Simulation summary

Crystal; Space group; System; Theory; Remark; Result; experiment
RuIr2Si2; P-3m1, No. 164; -; HSE; doubtful: it includes the strain energy of another functional's geometry; formation energy per atom -0.71 eV atom⁻¹; -
IrAuSn4; P4/mmm, No. 123; -; r²SCAN; -; "unit-cell parameter a 4.592 Å; c-axis lattice parameter 6.589 Å; mass density 10.32 g/cm³; mean NN distance 2.795 Å; smallest interatomic separation 2.779 Å"; -
Zr2TiSn; P4/mmm, No. 123; neutral Ti antisite on the Sn site (Ti_{Sn}), calculated in a cell of 32 atoms; GGA-PBEsol; -; N(E) within ~0.4 eV of EF 1.169 states/eV per atom; -
Rh5NiIn6; P2/m, No. 10; neutral vacancy on the In sublattice (V_{In}) (next to 6 In, 1 Ni and 7 Rh), calculated in a cell of 24 atoms; r²SCAN; -; N(E) within ~0.4 eV of EF 0.390 states/eV per atom; -
(0001) CoPt2Al4 surface; R-3m, No. 166; 6.8 Å slab; PET-MAD-S 1.6 (machine-learned potential); -; surface energy 1.54 J/m2; -
Rb2IrO2F4; C2/m; S substituting for O, 1 in 8; r²SCAN; -; "unit-cell parameter a 10.29 Å; lattice parameter b 6.108 Å; c-axis lattice parameter 4.866 Å; average distance from the dopant atom to the nearest neighboring atom 2.168 Å; atomic volume change ΔΩ/Ω0 3.688 %"; -
GeSi3C3Sn; P1, No. 1; -; optB86b-vdW; -; N(E) within ~0.4 eV of EF 0.135 states/eV per atom; -
(010) Mo6Ag surface; Fmmm, No. 69; 6.6 Å slab; BEEF-vdW; doubtful: it includes the strain energy of another functional's geometry; surface energy 2.49 J/m2; -
fcc gold; -; -; r²SCAN; -; unit-cell parameter a 4.126 Å; a = 4.08 Å (fcc)
In3GaSe3S; -; Sn substituting for Ga in a sheet, 1 in 4; r2SCAN+rVV10; doubtful; substitutional energy 1.45 eV; -
VWRu2Ni4Si10; C2, No. 5; -; r2SCAN-L; -; N(E) within ~0.4 eV of EF 0.300 states/eV per atom; -
In2Ga5As6Sb; R3m, No. 160; neutral Ga antisite on the In site (Ga_{In}) (next to 4 As), 42-atom host supercell, chemical potentials taken from the elemental phases; r²SCAN; -; formation enthalpy -0.25 eV; -
TiTaWMo; F-43m, No. 216; neutral Ti antisite on the W site (Ti_{W}), 32-atom host supercell, chemical potentials taken from the elemental phases; PET-OMAD-S (machine-learned potential); -; formation enthalpy -0.05 eV; -
TaIrNiZn; I-4m2, No. 119; -; r²SCAN; -; formation energy per atom -0.46 eV atom⁻¹; -
Fe4Co6Ni5Pd; P1, No. 1; -; GGA-PBEsol; -; computed E_gap 0.00 eV; -
Cu2CrGaO4; C2/m, No. 12; substitutional Ni impurity at the Cu site (Ni_{Cu}), substituted fraction x = 1/8; PBEsol+DMFT; -; "largest screened d-shell local moment in the paramagnetic phase 2.918 μB; max. instantaneous d moment 3.062 μB"; -
Na2PdSe2; Cmc21; Cl substituting for Se (site 2 of 2), 12.5% Cl; HSE; doubtful: a missing or small moment may come from starting with too little spin, or none; "computed largest energy gap near the Fermi level 0.737 eV; computed energy gap between occupied and unoccupied states 0.000 eV; M_tot per cell 0.000 μB; largest single-site spin moment (m_max) 0.000 μB"; -
(11-20) FeCo4Ni2 surface; R3m, No. 160; 3.7 Å slab; GGA-PBEsol; -; surface energy 2.81 J/m2; -
RuCo2Ni2; C2/m; (001) surface, 10.6 Å film; PBEsol+DMFT; -; "largest screened d-shell local moment in the paramagnetic phase 1.403 μB; max. instantaneous d moment 1.803 μB; quasiparticle mass renormalisation 2.865"; -
ordered Na0.5Li0.5TaS2; P-3m1, No. 164; neutral Li antisite on the Na site (Li_{Na}), 72-atom host supercell, chemical potentials taken from the elemental phases; DFT-LDA; doubtful: it includes the strain energy of another functional's geometry; formation enthalpy -0.03 eV; -
HfZr5S2Se10; P1; -; r2SCAN+D3(BJ); -; volume 25.0 A^3/atom; -
copper(III) fluoride (CuF3); -; neutral vacancy on the F sublattice (V_{F}) in a sheet, calculated in a cell of 32 atoms; HISS; -; "computed energy gap between occupied and unoccupied states 0.910 eV; M_tot per cell 15 μB; largest single-site spin moment (m_max) 1.337 μB"; -
Mg2ZrRh; F-43m, No. 216; substitutional Sn impurity at the Mg site (Sn_{Mg}) (next to 4 Mg and 4 Zr), substituted fraction x = 1/16; GGA-PBEsol; -; substitutional energy -1.08 eV; -
β-sodium azide; -; -; HSE; -; volume 14.9 A^3/atom; -